At the rev-vdW-DF2 level, Pb$_3$TaPO$_8$ (space group R3m) shows an average volume per atom of 15 Å³ per atom.
According to GFN1-xTB (tight binding), Ga4N3P (space group P-6m2) has an average volume per atom of 19 Å³ per atom.
According to DFT-PBEsol, Sc3AlN4 (space group P21/m) (-3.6% biaxial strain in the (001) plane) has an average volume per atom of 10 Å³ per atom.
According to DFT-PBEsol, CsTlTiH$_6$ (space group P3m1) has an average volume per atom of 15 Å³ per atom.
At the DFT-PBE level, TiSiO$_4$ (space group P$\bar{6}$m2) shows an average volume per atom of 21 Å³ per atom.
According to optB88-vdW, Sn4Si3C (space group P3m1) has an average volume per atom of 26 Å³ per atom.
According to DFT (LDA), Cd2HgTe3 (space group P3m1) has an average volume per atom of 34 Å³ per atom.
At the MACE-MPA-0 (machine-learned potential) level, BaSrRu$_2$O$_6$ (space group P4/mmm) shows an average volume per atom of 13 Å³ per atom.
According to DFT-PBE, GeSnC2 (space group R3m) (+2.4% uniaxial strain along [0001]) has an average volume per atom of 15 Å³ per atom.
At the GFN1-xTB (tight binding) level, NbMoS3Se (space group P3m1) shows an average volume per atom of 17 Å³ per atom.
According to PET-OMat-S (machine-learned potential), CsSrGa$_4$H$_4$ (space group P2/m) has an average volume per atom of 19 Å³ per atom.
At the PW91 level, BeY3PS4 (space group P-43m) shows an average volume per atom of 23 Å³ per atom.
According to DFT-PBEsol, LaMn$_4$Al$_8$ (space group I4/mmm) (-0.75% isotropic strain within the (001) plane) has an average volume per atom of 15 Å³ per atom.
According to PET-OMAD-S (machine-learned potential), Pd$_3$Cu$_3$Sn$_2$ (space group R$\bar{3}$m) (external pressure of 4 GPa) has an average volume per atom of 14 Å³ per atom.
At the PBE+D3(BJ) level, NaInBr$_4$ (space group P3m1) (uniaxial strain ε = -1.5% along [11$\bar{2}$0]) shows an average volume per atom of 27 Å³ per atom. In the lab, unstrained NaInBr4 (P212121) shows a volume of 32.80 Å³/atom (diffraction).
According to PET-OMat-S (machine-learned potential), HfW2TaSi4 (space group Pm) has an average volume per atom of 15 Å³ per atom.
According to PET-MAD-S 1.6 (machine-learned potential), CoGe$_2$ (space group Cmce) (uniaxial strain ε = -0.5% along [010]) has an average volume per atom of 14 Å³ per atom.
According to MACE-MPA-0 (machine-learned potential), In$_3$PNSb (space group Imm2) has an average volume per atom of 25 Å³ per atom.
At the PET-OMat-S (machine-learned potential) level, BaSi$_2$ (space group I4/mmm) shows an average volume per atom of 24 Å³ per atom. As measured, BaSi2 (P-3m1) has a volume of 25.20 Å³/atom (diffraction).
According to SevenNet-0+D3(BJ) (machine-learned potential), ordered MoSe$_{1.5}$Te$_{0.5}$ (space group P3m1) (-2.4% isotropic strain within the (0001) plane) has an average volume per atom of 21 Å³ per atom.
According to PBE+D3(BJ), LiGaCl$_4$ (space group C2/m) (uniaxial strain ε = -1.5% along [010]) has an average volume per atom of 21 Å³ per atom.
According to PET-OMat-S (machine-learned potential), V$_3$MoO$_6$ (space group R3) (+2.4% isotropic strain within the (0001) plane) has an average volume per atom of 11 Å³ per atom.
At the DFT-PBE level, CuPt-ordered InGaSb2 (space group R3m) shows an average volume per atom of 34 Å³ per atom.
According to PBE+D3, MgZnO2 (space group R-3m) has an average volume per atom of 10 Å³ per atom.
At the WC level, SnGe3Se4 (space group C2/m) (+1% biaxial strain in the (001) plane) shows an average volume per atom of 24 Å³ per atom.
According to PET-OMat-S (machine-learned potential), ZrNbO4 (space group P-4m2) has an average volume per atom of 11 Å³ per atom.
According to DFT (LDA), B5P3As2 (space group R3m) (+3% uniaxial strain along [0001]) has an average volume per atom of 12 Å³ per atom.
According to MEAM (force field), Co$_5$Cu$_3$ (space group Fmm2) (-1.5% isotropic strain within the (010) plane) has an average volume per atom of 11 Å³ per atom.
At the DFT-r2SCAN level, 2H-ScCuO$_2$ shows an average volume per atom of 13 Å³ per atom. Experiment gives ScCuO2 (P63/mmc) a volume of 12.79 Å³/atom (250 K, diffraction).
At the DFT-PBE level, Ba2ZrTe4 (space group I4/mmm) shows an average volume per atom of 39 Å³ per atom.
At the MACE-MPA-0 (machine-learned potential) level, LaZn (space group Pm$\bar{3}$m) shows an average volume per atom of 27 Å³ per atom. Measurements on it find a volume of 26.37 Å³/atom (diffraction).
At the DFT-PBEsol level, omeiite (OsAs$_2$) (space group Pnnm) shows an average volume per atom of 17 Å³ per atom. Experiment gives it a volume of 16.66 Å³/atom (298 K, diffraction).